Compound; Space group; System; Functional; Remark; Result; measured
Zr₅Ge₂Te₂(100) surface; Cmce; -; RPBE; -; energy of hydrogen adsorption with the revised Perdew–Burke–Ernzerhof (RPBE) functional -0.66 eV; -
Ru₃Te₈; R3̄; -; r²SCAN; -; net spin moment 0.00 μ_B/atom; -
KTl4Se2I; I4/mcm; -; HSE; -; calculated E_g 0.68 eV; -
TlRbSe₃; Cmc2₁; -; r2SCANh; -; average volume per atom 32.3 Å^3/atom; -
2H-BaNiO3; P63/mmc; (10-10) surface, no spin; r²SCAN; -; E_surf 0.69 J/m^2; -
Ga₄CaO₇; C2/c; -; G₀W₀@r2SCAN; -; calculated G₀W₀ quasiparticle band gap 5.37 eV; -
CuCaGe₃(131) surface; Cmmm; -; RPBE; -; adsorption energy of intact NH₃ (RPBE) -0.60 eV; -
orthorhombic perovskite calcium titanium oxide; -; -; HSE; -; calculated E_g 3.94 eV; band gap 3.5 eV (perovskite, approximate)
In₅As₃S₃; Pmm2; -; r²SCAN; -; "rigidity modulus 16 GPa; tensile modulus 41 GPa"; -
thortveitite (scandium disilicate); C2/m; -; HSE; -; calculated E_g^dir 6.58 eV; -
PbZr4S8; R-3m; -; r²SCAN; -; "rigidity modulus 28 GPa; tensile modulus 69 GPa"; -
monoclinic WCaSr₂O₆; -; -; DD-RSH-CAM with spin-orbit coupling; -; calculated lowest direct band-to-band transition energy minus band gap in DD-RSH-CAM 0.07 eV; -
Al₄Ga₁₁LuP₁₆; I4̄2m; -; r2SCANh; -; net spin moment 0.00 μ_B/atom; -
ScRbS₂; R3̄m; -; r2SCAN+rVV10; -; bulk modulus K 55 GPa; -
ScInTe3; C2/m; -; HSE; -; "calculated E_g^dir 0.85 eV; calculated E_g (with SOC) 0.67 eV"; -
Ta₂Hf₃Ge₃; P6₃/mcm; -; r²SCAN; −2.61 eV on another face; ΔE_F* (r2SCAN) -2.996 eV; -
ZrIn2Ga; I4/mmm; (101) surface; the study of adsorption in HSE06 (starting from r2SCAN's structures); -; H adsorption energy (HSE06) -0.095 eV; -
RhSi₂₉N₄₀; Pm; -; r²SCAN; -; "theoretical density 3.34 g/cm3; energy above the lowest-energy combination of other phases 64 meV atom⁻¹; E_coh 5.92 eV/atom"; -
MnV₆Si(100) surface; Pm3̄; -; r²SCAN; -; E_surf 2.57 J/m^2; -
VTe2; C2/m; -; r2SCAN+rVV10; -; exfoliation energy (E_exf) 22.08 meV/Å²; -
Zr₄CuS₈(0001) surface; P3m1; -; the study of adsorption in HSE06+D4 (starting from r2SCAN's structures); -; "HSE06+D4 adsorption energy of hydrogen 0.82 eV; HSE06+D4 adsorption energy of nitrogen 0.34 eV; HSE06-D4 adsorption energy of H relative to that of N 0.478 eV"; -
GaCd₂CuSe₄; Pmn2₁; -; HSE; -; "calculated E_g^dir 1.34 eV; calculated E_g (with SOC) 1.25 eV"; -
HfCu₃Te₄; P4̄3m; -; r²SCAN; -; E_f -0.40 eV/atom; -
Nb₈Ti₇YC₁₆; P1̄; -; GGA-PBEsol; -; bulk modulus K 280 GPa; -
CoFeSi; P3̄m1; -; r²SCAN; -; "degree of current spin polarization (negative when minority-spin dominated) 100 %; smallest principal plasma frequency 3.75 eV; intraband plasma frequency maximised over crystal directions 5.13 eV; resistivity × mean free path (ρλ) 15.0 10⁻¹⁶ Ω m²; resistivity times electron mean free path along the axis where the product is smallest 13.0 10⁻¹⁶ Ω m²; worst-axis ρλ product 21.8 10⁻¹⁶ Ω m²"; -
sphalerite zinc(II) selenide; -; -; HSE06+D3; -; average volume per atom 22.2 Å^3/atom; volume 22.76 Å³/atom (diffraction)
strontium pyroborate(211) surface; P2₁/c; -; r²SCAN; -; E_surf 0.58 J/m^2; -
ZnTbCsSe₃; Cmcm; -; HSE; -; "theoretical density 5.29 g/cm3; energy above the lowest-energy combination of other phases -30 meV atom⁻¹"; density 5.493 g/cm³ (orthorhombic, 153 K, X-ray density from lattice parameters)
NbRaO₂N; P4/mmm; -; r2SCAN+rVV10; -; net spin moment 0.00 μ_B/atom; -
Sn₃CuBa₂(111) surface; Fmmm; -; r²SCAN; on (111), next to Ba, Cu and Sn; r2SCAN energy of H₂ fragments coadsorbed on neighboring sites -0.64 eV; -
rhombohedral Sb2Te3; R-3m; -; QSGW with the vertex; -; "QP energy gap at the vertex-corrected QSGW level 0.49 eV; minimum vertical gap E_g,dir at the vertex-corrected QSGW level 0.49 eV"; band gap 0.3 eV (tetradymite, 298 K)
NbMnSi; P-62m; -; r²SCAN; -; bulk modulus K 158 GPa; -